Crystal & Space group & Case & Functional & Remark & Result & measured \\
\hline
NH4KC2O4·H2O & P-1 & - & r²SCAN+rVV10 & - & formation energy -1.10 eV atom⁻¹ & - \\
FeCoB₈ & No. 10 & - & r²SCAN & - & ferromagnetic stabilization energy relative to the lowest competing magnetic order 46 meV per magnetic atom & - \\
SrSi₄O₉ & No. 188 & - & r²SCAN & - & formation energy -3.07 eV atom⁻¹ & - \\
Gd₃Si₆N₁₁ & No. 100 & - & an estimate of Ce³⁺'s light (r²SCAN+U ΔSCF and a learned potential's force constants) & - & estimated ΔE_Stokes(Ce³⁺) 0.35 eV; est. emission FWHM per band (Ce³⁺ doublet, 300 K) 260 meV & - \\
MgAl6Si4C9 & P21/c & - & HSEsol & - & computed Eg^dir 2.11 eV; ρ 3.13 g/cm3; energy relative to the most stable decomposition products 28 meV per atom & - \\
brannerite-type thorium titanate & - & (101̄)-oriented surface & r²SCAN & - & surface formation energy 0.93 J m-2 & - \\
RbCdSF & No. 186 & - & r²SCAN+rVV10 & - & formation energy -1.81 eV atom⁻¹ & - \\
β1-Cu₃Al & - & (110)-oriented surface & the study of adsorption in HSE06 (starting from r²SCAN's structures) & - & energy of adsorption of COOH from the Heyd–Scuseria–Ernzerhof (HSE06) functional -0.74 eV; E_ads(COOH) − E_ads(HCOO) (HSE06) 0.94 eV; energy of adsorption of HCOO from the Heyd–Scuseria–Ernzerhof (HSE06) functional -1.68 eV & - \\
Ni₃InN & No. 221 & (100)-oriented surface, no spin & r²SCAN+rVV10 & - & surface formation energy 1.59 J m-2 & - \\
KNaTh₂Mg₄P₄N₂ & No. 99 & - & r²SCAN+rVV10 & - & formation energy -1.18 eV atom⁻¹ & - \\
NaGdZn₆V₁₆O₄₈ & No. 1 & - & r²SCAN & - & bulk modulus B 67 GPa & - \\
double perovskite La₂MgGeO₆ & - & (011̄5)-oriented surface & r²SCAN & - & surface formation energy 1.43 J m-2 & - \\
CuAsTe & Pnma & (312) surface & r²SCAN+rVV10 & - & surface formation energy 0.54 J m-2 & - \\
Ta₃Mo₃S₂ & No. 99 & no spin & r²SCAN+rVV10 & - & cell volume per atom 16.5 Å3/atom & - \\
Ca4Cu3Ga & Amm2 & element: H & r²SCAN & - & average binding energy of interstitial H 0.540 eV atom⁻¹; volume increase of the H-filled structure relative to the unfilled host 3.9 %; inserted H per f.u. 4; energy above the convex hull of competing phases when fully loaded with hydrogen 159 meV per atom & - \\
BiInO₃ (bismuth indate) & No. 87 & - & r²SCAN & - & mean surface energy of the equilibrium morphology 0.40 J m-2; relative area of the most exposed facet family in the Wulff construction 48 %; flatness of the crystal's equilibrium form 1.2; Wulff shape elongation 1; ECS sphericity 0.89; E_f of a 5 nm nanoparticle -1.348 eV atom⁻¹ & - \\
NiAuGa & No. 99 & (110)-oriented surface, no spin & r²SCAN+rVV10 & - & surface formation energy 1.40 J m-2 & - \\
Zr4Ta4N11 & P-1 & - & r²SCAN & - & computed electronic band gap 0.00 eV & - \\
Y₄Zr₄N₇ & No. 10 & - & r²SCAN & - & bulk modulus B 190 GPa & - \\
CaSb₂O₄ & No. 135 & - & r²SCAN & - & mean surface energy of the equilibrium morphology 0.42 J m-2; relative area of the most exposed facet family in the Wulff construction 60 %; flatness of the crystal's equilibrium form 1; Wulff shape elongation 1.41; ECS sphericity 0.89; E_f of a 5 nm nanoparticle -1.903 eV atom⁻¹ & - \\
Zr₂TiTe₂ & No. 139 & (001)-oriented surface & r²SCAN+rVV10 & - & surface formation energy 0.22 J m-2 & - \\
NaBaSnTaO₆ & No. 129 & (001)-oriented surface & r²SCAN & may be polar & surface formation energy 1.34 J m-2 & - \\
Be₂PCl & No. 122 & - & r²SCAN & - & ρ 2.18 g/cm3; cohesive energy Ec 3.74 eV atom⁻¹ & - \\
TiIrBe2 & Fm-3m & - & r²SCAN & - & bulk modulus B 202 GPa & - \\
CdSc2Te4 & Fd-3m & - & r²SCAN+rVV10 & - & cell volume per atom 31.6 Å3/atom & - \\
Cs₂FeO₄ (cesium ferrate) & No. 62 & element: O & r²SCAN+U & - & surface V_O formation energy 1.07 eV & - \\
YAl2Ge2 & P-3m1 & - & r²SCAN & - & cell volume per atom 20.7 Å3/atom & volume = 20.52 Å³/atom (diffraction) \\
YBO₃ (yttrium borate) & No. 167 & - & HSE & - & computed electronic band gap 7.08 eV & - \\
BaMgAl₄CSe₆ & No. 216 & - & r²SCAN & - & formation energy -1.20 eV atom⁻¹ & - \\
Ca3Sc4O9 & C2/m & - & DD-r²SCANH & - & excess of the smallest direct bandgap over the fundamental bandgap at the DD-r2SCANH level 0.18 eV & - \\
Y₂SbO₂ & No. 139 & (103)-oriented surface & r²SCAN & - & surface formation energy 0.86 J m-2 & - \\
ordered Mg₀.₅Cd₀.₅Te & No. 122 & - & HSEsol & - & net magnetization 0.00 Bohr magnetons per atom & - \\